Calculated properties

Sc3Al (space group P63/mmc) by r2SCAN → lattice parameter along the a axis 6.313 Å, c-axis lattice parameter 5.042 Å, ρ 3.089 g/cc, avg. NN distance r_NN 3.062 Å
F3O4PSn3 (space group R3, No. 146), under uniaxial strain of +0.8% in the [1-100] direction by PBE → mean atomic volume 19 Å^3/atom; vs experiment: unstrained F3O4PSn3 (R3): volume = 17.34 Å³/atom (diffraction)
pyrochlore Hf2Lu2O7 by PBEsol → CBM effective mass 0.52 mₑ
GeO (space group Cmc21, No. 36) by GW (G₀W₀@PBE) → theoretical band gap 2.5 eV
ZrMoTe4 (space group P2/m) by r2SCAN+rVV10 (remark: doubtful: it includes the strain energy of another functional's geometry) → formation energy -0.5 eV per atom
GaInO6Y2 (space group P-6m2, No. 187) by PBE → CBM effective mass 0.37 mₑ
Br4Cs2Hg (space group P21, No. 4), cell parameters taken from Cs2HgI4 by PBEsol (remark: doubtful) → hole effective mass (harmonic mean over directions) 1.677 mₑ
AuC2N2Na (space group R-3, No. 148) by SevenNet-l3i5 (machine-learned potential) → mean atomic volume 18 Å^3/atom
CrPtSe2 (space group P-3m1, No. 164) by PBE → DOS within ~0.2 eV of E_F 0.704 states/eV per atom, mean Fermi speed 4.299 10⁵ m/s, near-E_F spin polarization 22.66 %, maximum spin magnetic moment on a single atom 3.049 Bohr magnetons
InN8Sc6Y (space group C2/m, No. 12), external pressure of 6 GPa by PBEsol → mean atomic volume 12 Å^3/atom
Cs2BaSnI6 (space group P4/m), +0.5% biaxial strain in the (001) plane by PBEsol → elastic strain energy 0.220 meV atom⁻¹, half-trace of the in-plane stress tensor (compression negative) 0.149 GPa
MgCdZnO3 (space group Cm), -3% biaxial strain in the (001) plane by LDA → theoretical direct gap E_g,dir 0.571 eV
Ag3In (space group P-6m2, No. 187) by PBE → DOS within ~0.2 eV of E_F 0.269 states/eV per atom, mean Fermi speed 11.28 10⁵ m/s, G_Hill 19.53 GPa, VRH Young's modulus 53.71 GPa, elastic stiffness c11 89.82 GPa, elastic stiffness c12 62.03 GPa; vs experiment: Ag3In (alloy, P63/mmc): Young's modulus = 82.3 GPa (303 K, nanoindentation)
MgO4Zn3 (space group Cm, No. 8), +1.8% [010]/[100] shear strain by PET-MAD-S 1.6 (machine-learned potential) → elastic strain energy 0.485 meV atom⁻¹, tangential stress 0.734 GPa
O6Pb2SbV (space group Pmm2, No. 25) by LAK → net spin moment 0.1 μ_B/atom
beta-BiI (space group C2/m, No. 12), +4.5% (001) biaxial strain by PET-MAD-S 1.6+D3(BJ) (machine-learned potential) → mean atomic volume 43 Å^3/atom; vs experiment: unstrained BiI (C2/m): volume = 39.78 Å³/atom (diffraction)
CrNaO4Sc (space group P21, No. 4) by r2SCAN → maximum spin magnetic moment on a single atom 2.120 Bohr magnetons
Hg2SeTe (space group P3m1) by PBE+D3(BJ) → mean atomic volume 33 Å^3/atom
O6SnSr2Ti (space group P4/mmm, No. 123) by PBEsol+U → mean atomic volume 13 Å^3/atom
HfO8Si2Sn (space group I-4m2, No. 119), -0.5% (001) biaxial strain by LDA → mean atomic volume 10 Å^3/atom
Ba4Hf3O12V (space group P4/mmm, No. 123) by r2SCAN → net spin moment 0.1 μ_B/atom
Sr2HfTiO6 (space group Pmm2), +1.5% biaxial strain in the (010) plane by PET-OMat-S (machine-learned potential) → mean atomic volume 14 Å^3/atom
As7Ga5In2 (space group P1, No. 1) by r2SCAN → mean atomic volume 24 Å^3/atom
CdO4Zn3 (space group P-43m, No. 215) by HSE06@PBE → theoretical band gap 2.0 eV; vs experiment: CdO4Zn3 (alloy, P63mc): band gap = 2.46 eV (film, near-band-edge luminescence)